Computed values

1. β-BaCu4S3: DFT (r2SCAN) (remark: has imaginary modes; may be too low, without LO-TO splitting) highest phonon frequency 332 cm-1
2. Ag2NiRhF8 (space group #10): r2SCAN+U (remark: may be too low, without LO-TO splitting) highest phonon frequency 519 cm-1
3. ScIr3Si7 (space group R-3c): DFT (r2SCAN) (remark: may be too low, without LO-TO splitting) highest phonon frequency 471 cm-1
4. Co2MnSe4 (space group #12): DFT (r2SCAN) highest phonon frequency 264 cm-1, mean phonon frequency 171 cm-1, Debye temperature of the mean phonon frequency 328 K, widest phonon gap 0 cm-1, zero point energy 31.8 meV/atom, isochoric specific heat at 298 K 0.336 J/(g K)
5. niobium iron antimonide (NbFeSb) (space group #216): DFT (r2SCAN) highest phonon frequency 358 cm-1, highest longitudinal phonon frequency at gamma 358 cm-1, mean phonon frequency 205 cm-1, Debye temperature of the mean phonon frequency 393 K, widest phonon gap 21 cm-1, zero point energy 38.1 meV/atom; vs measured: Debye temperature = 375 K (polycrystal, calorimetric, C/T vs T² fit below 11 K)
6. CoMnCrO4 (space group #91): r2SCAN+U (remark: may be too low, without LO-TO splitting) highest phonon frequency 690 cm-1
7. Ga2AlCrS6 (space group #15): DFT (r2SCAN) highest phonon frequency 431 cm-1, highest longitudinal phonon frequency at gamma 431 cm-1, mean phonon frequency 247 cm-1, Debye temperature of the mean phonon frequency 473 K, widest phonon gap 0 cm-1, zero point energy 45.9 meV/atom
8. diamminemagnesium chloride (Mg(NH3)2Cl2) (space group #74): r2SCAN+rVV10 highest phonon frequency 3529 cm-1, highest longitudinal phonon frequency at gamma 3529 cm-1, mean phonon frequency 1074 cm-1, Debye temperature of the mean phonon frequency 2060 K, widest phonon gap 1700 cm-1, zero point energy 199.7 meV/atom
9. BiZn2ScO6 (space group #146): DFT (r2SCAN) highest phonon frequency 654 cm-1, highest longitudinal phonon frequency at gamma 653 cm-1, mean phonon frequency 323 cm-1, Debye temperature of the mean phonon frequency 620 K, widest phonon gap 41 cm-1, zero point energy 60.1 meV/atom
10. Ba5P8 (space group #12): r2SCAN+rVV10 (remark: has imaginary modes) highest phonon frequency 452 cm-1, highest longitudinal phonon frequency at gamma 452 cm-1
11. Ba3Sc4O9 (space group #148): DFT (r2SCAN) highest phonon frequency 725 cm-1, mean phonon frequency 299 cm-1, Debye temperature of the mean phonon frequency 574 K, widest phonon gap 0 cm-1, zero point energy 55.6 meV/atom, isochoric specific heat at 298 K 0.445 J/(g K)
12. MgPd2PtO6 (space group #65): DFT (r2SCAN) (remark: may be too low, without LO-TO splitting) highest phonon frequency 767 cm-1
13. ZnAl10O16 (space group #160): DFT (r2SCAN) highest phonon frequency 927 cm-1, highest longitudinal phonon frequency at gamma 927 cm-1, mean phonon frequency 487 cm-1, Debye temperature of the mean phonon frequency 935 K, widest phonon gap 0 cm-1, zero point energy 90.7 meV/atom
14. AgGe2AsSe6 (space group C2/c): r2SCAN+rVV10 highest phonon frequency 290 cm-1, highest longitudinal phonon frequency at gamma 288 cm-1, mean phonon frequency 140 cm-1, Debye temperature of the mean phonon frequency 268 K, widest phonon gap 8 cm-1, zero point energy 26.0 meV/atom
15. RuAsTe (space group #14): DFT (r2SCAN) highest phonon frequency 287 cm-1, highest longitudinal phonon frequency at gamma 287 cm-1, mean phonon frequency 183 cm-1, Debye temperature of the mean phonon frequency 352 K, widest phonon gap 0 cm-1, zero point energy 34.1 meV/atom
16. Zn2GaCr3Te8 (space group #166): r2SCAN+rVV10 (remark: may be too low, without LO-TO splitting) highest phonon frequency 257 cm-1
17. cuprous tetrachloroaluminate (CuAlCl4) (space group #33): r2SCAN+rVV10 highest phonon frequency 522 cm-1, mean phonon frequency 199 cm-1, Debye temperature of the mean phonon frequency 381 K, widest phonon gap 122 cm-1, zero point energy 37.0 meV/atom, isochoric specific heat at 298 K 0.579 J/(g K)
18. Ba4Bi3O10 (space group #139): DFT (r2SCAN) (remark: has imaginary modes; may be too low, without LO-TO splitting) highest phonon frequency 535 cm-1
19. lithium orthotitanate (Li4TiO4) (space group #63): DFT (r2SCAN) highest phonon frequency 860 cm-1, highest longitudinal phonon frequency at gamma 860 cm-1, mean phonon frequency 422 cm-1, Debye temperature of the mean phonon frequency 810 K, widest phonon gap 35 cm-1, zero point energy 78.5 meV/atom
20. SrNi2Ge2 (space group #139): DFT (r2SCAN) highest phonon frequency 250 cm-1, mean phonon frequency 153 cm-1, Debye temperature of the mean phonon frequency 293 K, widest phonon gap 0 cm-1, zero point energy 28.4 meV/atom, isochoric specific heat at 298 K 0.338 J/(g K); vs measured: Debye temperature = 287 K (ThCr2Si2-type body-centered tetragonal, ceramic, calorimetric, thermal relaxation calorimetry)
21. distrontium rhodate (Sr2RhO4) (space group #142): DFT (r2SCAN) (remark: may be too low, without LO-TO splitting) highest phonon frequency 660 cm-1
22. KNaS2O7 (space group P-1): DFT (r2SCAN) highest phonon frequency 1354 cm-1, highest longitudinal phonon frequency at gamma 1354 cm-1, mean phonon frequency 471 cm-1, Debye temperature of the mean phonon frequency 904 K, widest phonon gap 222 cm-1, zero point energy 87.6 meV/atom
23. Ac6OsO12 (space group #148): DFT (r2SCAN) highest phonon frequency 691 cm-1, mean phonon frequency 268 cm-1, Debye temperature of the mean phonon frequency 514 K, widest phonon gap 46 cm-1, zero point energy 49.8 meV/atom, isochoric specific heat at 298 K 0.230 J/(g K)
24. AgFeV2O7 (space group #2): r2SCAN+U highest phonon frequency 1034 cm-1, highest longitudinal phonon frequency at gamma 1026 cm-1, mean phonon frequency 367 cm-1, Debye temperature of the mean phonon frequency 704 K, widest phonon gap 162 cm-1, zero point energy 68.2 meV/atom
25. norsethite barium magnesium carbonate (space group #167): DFT (r2SCAN) highest phonon frequency 1575 cm-1, highest longitudinal phonon frequency at gamma 1575 cm-1, mean phonon frequency 544 cm-1, Debye temperature of the mean phonon frequency 1043 K, widest phonon gap 295 cm-1, zero point energy 101.1 meV/atom
26. AuAlS2 (space group #194): DFT (r2SCAN) highest phonon frequency 504 cm-1, mean phonon frequency 242 cm-1, Debye temperature of the mean phonon frequency 465 K, widest phonon gap 0 cm-1, zero point energy 45.1 meV/atom, isochoric specific heat at 298 K 0.302 J/(g K)
27. Cu2(AsO4)Cl (space group #11): DFT (r2SCAN) highest phonon frequency 970 cm-1, highest longitudinal phonon frequency at gamma 970 cm-1, mean phonon frequency 337 cm-1, Debye temperature of the mean phonon frequency 647 K, widest phonon gap 207 cm-1, zero point energy 62.7 meV/atom
28. In2CrF6 (space group #2): r2SCAN+U highest phonon frequency 574 cm-1, highest longitudinal phonon frequency at gamma 574 cm-1, mean phonon frequency 237 cm-1, Debye temperature of the mean phonon frequency 455 K, widest phonon gap 8 cm-1, zero point energy 44.1 meV/atom
29. Zr4NbC5 (space group #139): DFT (r2SCAN) highest phonon frequency 693 cm-1, mean phonon frequency 371 cm-1, Debye temperature of the mean phonon frequency 713 K, widest phonon gap 48 cm-1, zero point energy 69.1 meV/atom, isochoric specific heat at 298 K 0.363 J/(g K)
30. C6H4Cl2MnN2 (space group #14): r2SCAN+rVV10 highest phonon frequency 3220 cm-1, mean phonon frequency 897 cm-1, Debye temperature of the mean phonon frequency 1721 K, widest phonon gap 875 cm-1, zero point energy 166.8 meV/atom, isochoric specific heat at 298 K 0.813 J/(g K)
31. SrAu2Ga2 (space group P4/nmm): DFT (r2SCAN) highest phonon frequency 185 cm-1, mean phonon frequency 106 cm-1, Debye temperature of the mean phonon frequency 203 K, widest phonon gap 0 cm-1, zero point energy 19.7 meV/atom, isochoric specific heat at 298 K 0.196 J/(g K)
32. Fe2TiO4 (space group C2/c): r2SCAN+U highest phonon frequency 691 cm-1, highest longitudinal phonon frequency at gamma 687 cm-1, mean phonon frequency 338 cm-1, Debye temperature of the mean phonon frequency 648 K, widest phonon gap 0 cm-1, zero point energy 62.8 meV/atom